Calculated properties

With DFT (r2SCAN), we obtain for ordered BaS$_{0.25}$Se$_{0.75}$ [Cmmm] (+2.4% equibiaxial strain in (100)) a volume per atom of 36.9 Å3/atom.
Calculations on ordered Sc$_{0.75}$In$_{0.25}$N [Cmmm] with DFT (r2SCAN) yield a volume per atom of 11.8 Å3/atom.
Calculations on titanium(IV) selenide [Pbcn] with DFT (r2SCAN) yield a volume per atom of 22.1 Å3/atom. Experiment gives TiSe2 (P-3m1) a volume of 21.60 Å³/atom (diffraction).
With DFT (r2SCAN), we obtain for AlZnMgCa [F$\bar{4}$3m] (at p = 3 GPa) a volume per atom of 19.9 Å3/atom.
Calculations on indium(II) selenide [Cm] with rVV10 yield a volume per atom of 30.6 Å3/atom.
With DFT (r2SCAN), we obtain for BaCaCuGe [R3m] a volume per atom of 32.9 Å3/atom.
With HSE12, we obtain for HfLi$_{2}$K$_{2}$Se$_{4}$ [C2/m] a volume per atom of 24.3 Å3/atom.
Calculations on Sc$_{4}$S [R$\bar{3}$m] (at p = 0.5 GPa) with r2SCAN+D3(BJ) yield a volume per atom of 22.2 Å3/atom.
With DFT (r2SCAN), we obtain for L12 Pd$_{3}$Ti (-2% equibiaxial strain in (001)) a volume per atom of 14.5 Å3/atom. As measured, unstrained Pd3Ti (Pm-3m) has a volume of 13.94 Å³/atom (diffraction).
Calculations on A15 triniobium germanide (uniaxial strain ε = +0.75% along [110]) with SevenNet-l3i5 (machine-learned potential) yield a volume per atom of 17.4 Å3/atom. When unstrained Nb3Ge (Pm-3n) is measured, the volume is 17.25 Å³/atom (diffraction).
Calculations on Al$_{2}$NbHf$_{3}$ [C2/m] with HSEsol yield a volume per atom of 18.7 Å3/atom.
Calculations on K2PtS2 [Cmc21] with DFT (LDA) yield a volume per atom of 23.0 Å3/atom. Experimentally, K2PtS2 (Immm) has a volume of 23.82 Å³/atom (diffraction).